DFT results

MgZn₂Al₂O₆ (R3m) was studied in r2SCAN meta-GGA (remark: without LO-TO splitting), where its highest zone-center phonon equals 745 cm⁻¹. Sr₂TiSnO₆ (C2/m) was studied in HSE06 hybrid DFT, where its calculated smallest direct gap equals 4.695 eV. RbRhSe₂ (R3m) was studied in DFT (PBEsol) (remark: without LO-TO splitting), where its highest zone-center phonon equals 234 cm⁻¹. LuScAu₂O₆ (P2/m) (+1.5% (100) biaxial strain) was studied in r2SCAN meta-GGA, where its lattice constant a equals 6.409 Å, its lattice constant b equals 3.276 Å, its lattice constant c equals 6.701 Å, its density equals 8.584 g/cm³, its mean distance to the nearest neighbour equals 2.036 Å and its shortest distance from O to its first shell of neighbours equals 1.969 Å. Within HISS, hexagonal close-packed Al (-0.8% [0001] uniaxial strain) is found to have a lowest optical phonon at the zone centre (negative if imaginary) of 155.4 cm⁻¹. In the lab, Mg0.25Zn0.75O (alloy, wurtzite, P63mc) shows a band gap of 3.8 eV (film, 300 K, optical absorption). MgZn3O4 (I-42m) (+1% uniaxial strain along [100], other dimensions held) was studied in GW (G0W0@HSE06), where its calculated smallest direct gap equals 3.764 eV. InGaSe₂I₂ (Cm) (+0.75% (010) biaxial strain) was studied in r²SCAN+D3(BJ), where its lattice constant a equals 15.46 Å, its lattice constant b equals 4.021 Å, its lattice constant c equals 7.372 Å, its density equals 4.862 g/cm³, its mean distance to the nearest neighbour equals 2.545 Å and its shortest distance from In to its first shell of neighbours equals 2.620 Å. HfCo₂Cu (P4/mmm) (with the lattice vectors of HfRh₂Cu) was studied in r2SCAN meta-GGA, where its magnetic moment equals 0.23 μB per atom. Sc₂Se₃ (R3̄c) was studied in PET-OMAD-S (machine-learned potential), where its volume equals 23.6 Å³ per atom. NaRhTe2 (R-3m) was studied in HISS, where its lowest optical phonon at the zone centre (negative if imaginary) equals 87.83 cm⁻¹. Within HSE06 hybrid DFT, KCP (Cc) (remark: doubtful) is found to have an electron effective mass of 1.16 electron masses. Within SCAN+rVV10, C54 TiSi₂ (Fddd) (-1.2% [001] uniaxial strain) (remark: doubtful) is found to have an energy relative to the unstrained cell of 2.205 meV/atom. Cd₂Hg₂ZnS₅ (R3m) (-1.5% (0001) biaxial strain) was studied in DFT (PBEsol), where its energy relative to the unstrained cell equals 3.283 meV/atom and its mean in-plane stress, positive in tension equals -1.481 GPa. Sc4CuAg3 (Im-3m) was studied in WC, where its density of states within about 0.4 eV of the Fermi level equals 0.974 states/eV per atom. Within r²SCAN+D3(BJ), AuGaSe₂ (I4̄2m) is found to have a formation energy of -0.38 eV per atom. Within MVS, Ba₂MgCdZn₂Se₆ (C2/m) (-0.8% (010) biaxial strain) is found to have a calculated smallest direct gap of 2.747 eV.